DFT results

## ZnLaPO [P4/nmm, tetragonal]
PET-OMAD-S (machine-learned potential) results
remark: without LO-TO splitting
highest Γ-point phonon frequency: 406 cm-1

## ScCuO2 [R3m, rhombohedral], same cell size and shape as CuGaO2
SevenNet-l3i5 (machine-learned potential) results
remark: without LO-TO splitting
highest Γ-point phonon frequency: 568 cm-1

## SiGe [Ama2, orthorhombic]
MACE-MPA-0 (machine-learned potential) results
remark: without LO-TO splitting
highest Γ-point phonon frequency: 396 cm-1
measured: Si0.5Ge0.5 (diamond-type random alloy, Fd-3m): highest zone-centre phonon 490 cm⁻¹ (film, 300 K, Raman scattering)

## Hf2W2NbN5 [Cm]
PET-OMat-S (machine-learned potential) results
remark: without LO-TO splitting
highest Γ-point phonon frequency: 642 cm-1